PET-MAD-S 1.6 (machine-learned potential) predicts that ordered PbS0.5Se0.5 (R-3m) (-1% uniaxial strain along [1-100]) has an atomic volume of 28.0 Å3/atom.

PBE+D3(BJ) predicts that Ga4N3P (Imm2) has an atomic volume of 13.6 Å3/atom.

LAK predicts that Ca3AsSb (Pmm2) has an atomic volume of 37.1 Å3/atom.

rev-vdW-DF2 predicts that GeSb2S4 (R3m) (+0.75% biaxial strain in the (0001) plane) has an atomic volume of 23.3 Å3/atom.

Experiment gives GaP (F-43m) a volume of 20.24 Å³/atom (diffraction). PBEsol gives GaP (gallium phosphide) an atomic volume of 20.1 Å3/atom.

PBE+U gives Ba3MnPtO6 (R-3c) an atomic volume of 16.0 Å3/atom.

PBEsol gives LaTiNO2 (I212121) an atomic volume of 12.1 Å3/atom.

In the lab, In (I4/mmm) shows a volume of 26.02 Å³/atom (diffraction). PBE gives bcc indium an atomic volume of 28.0 Å3/atom.

In experiments on RbI (Fm-3m), the volume is 49.21 Å³/atom (diffraction). PBEsol predicts that rock-salt RbI (Fm-3m) has an atomic volume of 48.6 Å3/atom.

PET-MAD-S 1.6 (machine-learned potential) gives PNbSe4 (Cmmm) an atomic volume of 23.1 Å3/atom.

When HfN (Fm-3m) is measured, the volume is 11.53 Å³/atom (diffraction). LDA gives HfN (P63mc) an atomic volume of 14.1 Å3/atom.

PBE gives ordered In0.5Ga0.5Sb (Ima2) an atomic volume of 33.3 Å3/atom.

SevenNet-0 (machine-learned potential) predicts that RuAu4 (R-3m) (+0.75% biaxial strain in the (0001) plane) has an atomic volume of 17.2 Å3/atom.

MACE-MPA-0 (machine-learned potential) predicts that MgOsO3 (R-3) has an atomic volume of 10.6 Å3/atom.

SevenNet-l3i5 (machine-learned potential) predicts that Na2ZnS2 (P21/c) has an atomic volume of 21.8 Å3/atom.

SevenNet-l3i5+D3(BJ) (machine-learned potential) gives ordered WSe0.25S1.75 (R3m) (-1% biaxial strain in the (0001) plane) an atomic volume of 17.3 Å3/atom.

PBEsol gives SnPbZrHfO6 (Imm2) an atomic volume of 14.1 Å3/atom.

PET-MAD-S 1.6 (machine-learned potential) gives GeSiCSn (Pmm2) (at 16 GPa) an atomic volume of 15.9 Å3/atom.

LDA gives RuNiSi4 (P4/mmm) an atomic volume of 13.7 Å3/atom.

Experiment gives WP (Pnma) a volume of 14.39 Å³/atom (diffraction). MACE-MPA-0 (machine-learned potential) predicts that WP (tungsten phosphide) (I4_1md) has an atomic volume of 14.2 Å3/atom.

PBE gives RhCu (Pmma) (+1.2% uniaxial strain along [010]) an atomic volume of 13.3 Å3/atom.

Experimentally, TiPd (Pm-3m) has a volume of 16.08 Å³/atom (diffraction). r²SCAN predicts that B2 TiPd (Pm-3m) has an atomic volume of 15.7 Å3/atom.

In experiments on MnGeO3 (Pbca), the volume is 12.20 Å³/atom (diffraction). rigid-ion Morse (force field) predicts that MnGeO3 (manganese metagermanate) (R3c) (remark: doubtful) has an atomic volume of 10.0 Å3/atom.

PBEsol predicts that ordered Si0.5Ge0.25Sn0.25 (Cm) (+1% uniaxial strain along [100]) has an atomic volume of 23.8 Å3/atom.

Experiment gives CaS (Fm-3m) a volume of 23.03 Å³/atom (diffraction). revPBE+D3(BJ) predicts that CaS (calcium sulfide) (P6_3/mmc) has an atomic volume of 27.2 Å3/atom.

Experimentally, CaCr2O4 (Pmmn) has a volume of 11.79 Å³/atom (diffraction). PBEsol predicts that spinel calcium chromite (no spin) has an atomic volume of 11.1 Å3/atom.

LDA gives Ge5Si (Imm2) (-2% uniaxial strain along [100]) an atomic volume of 21.1 Å3/atom.

Experimentally, unstrained LaAlGe (I41md) has a volume of 23.23 Å³/atom (diffraction). PBE predicts that LaAlGe (lanthanum aluminum germanide) (I4_1md) (-0.75% uniaxial strain along [110]) has an atomic volume of 23.6 Å3/atom.

When unstrained NiCu2Zn (P4/mmm) is measured, the volume is 12.01 Å³/atom (diffraction). RPBE gives NiCu2Zn (P4/mmm) (+1% biaxial strain in the (001) plane) an atomic volume of 12.5 Å3/atom.

PBE predicts that V2WTiO8 (Pm) has an atomic volume of 10.7 Å3/atom.

SevenNet-l3i5 (machine-learned potential) predicts that CdZnS2 (P-4m2) (+0.5% biaxial strain in the (110) plane) has an atomic volume of 23.1 Å3/atom.

Measurements on MnTe (P63/mmc) at ambient pressure find a volume of 25.08 Å³/atom (diffraction). PBE gives MnTe (manganese telluride) (Fm-3m) (at 3 GPa) an atomic volume of 22.6 Å3/atom.